Calculated properties

r2SCAN meta-GGA run on ScCeO₃Cl (space group No. 12) finished: shortest Sc–O bond length = 2.04 Å, shortest Ce–O bond length = 2.09 Å, shortest Ce–Cl bond length = 2.94 Å
r2SCAN+U run on Fe7(P6TeO24)(PO4)6 (space group P1) finished: V_zz(Te) = 4.90 ×10²¹ V/m², quadrupole asymmetry parameter for tellurium = 0.93
HSE06 hybrid DFT run on Ba₇TiB₆O₁₈ (space group No. 148) finished: calculated bandgap energy = 4.4 eV
r2SCAN meta-GGA run on Cu₂UP₂ (space group No. 164) finished: max. atomic-sphere spin moment m_s = 1.98 μ_B [experiment: ordered moment 2 μB (for U)]
r2SCAN meta-GGA run on Ni₄Zr₃Ge₂Si₂ (space group No. 71) finished: V_zz(Ni) = 1.56 ×10²¹ V/m², quadrupole asymmetry parameter for nickel = 0.36, magnitude of e²qQ/h at the Ni site = 6.12 MHz, position of the highest-frequency peak in the nickel NQR spectrum = 3.13 MHz, V_zz(Ge) = 7.59 ×10²¹ V/m², quadrupole asymmetry parameter for germanium = 0.14
r2SCAN meta-GGA run on TiRhIrCu (space group Pmmm) finished: σ_abs/V for a small spherical nanoparticle in water at λ = 400–700 nm = 6.6 μm²/μm³, σ_abs/V for a small spherical nanoparticle in water at λ = 700–1350 nm = 3.0 μm²/μm³
r2SCAN meta-GGA run on creedite (Ca₃Al₂(SO₄)(OH)₂F₈·2H₂O) finished: K_0 = 66 GPa
r2SCAN+rVV10 shifted to the HSE06 gap run on Ba2GeSe2S2 (space group P21/m) finished: photon energy hν at the 1 per micron onset of direct absorption = 3.13 eV, calculated onset–gap separation (E_onset − E_gap) = 0.25 eV, photon energy hν at the 10 per micron onset of direct absorption = 3.75 eV, direct optical absorption coefficient α at λ = 589 nm = 0.00 per μm, ideal PCE at 0.5 μm absorber thickness (direct transitions only) = 4.2 %
r2SCAN meta-GGA run on YGaAl (space group C2/m) finished: E_f = -0.6 eV per atom
r2SCAN meta-GGA run on Au₂MgSc (space group No. 225) finished: plasma frequency = 6.76 eV, square root of the mean-square Fermi velocity = 8.31 ×10⁵ m/s, ρ_0λ product = 9.22 ×10⁻¹⁶ Ω m²
r2SCAN meta-GGA run on Mg2Pd8Sb (space group Immm) finished: CIELAB lightness L* = 81, a* (CIELAB colour) = 1, CIE b* = 5, chroma C* = 6
r2SCAN+rVV10 run on KInS2 (space group C2/c) finished: E_f = -1.2 eV per atom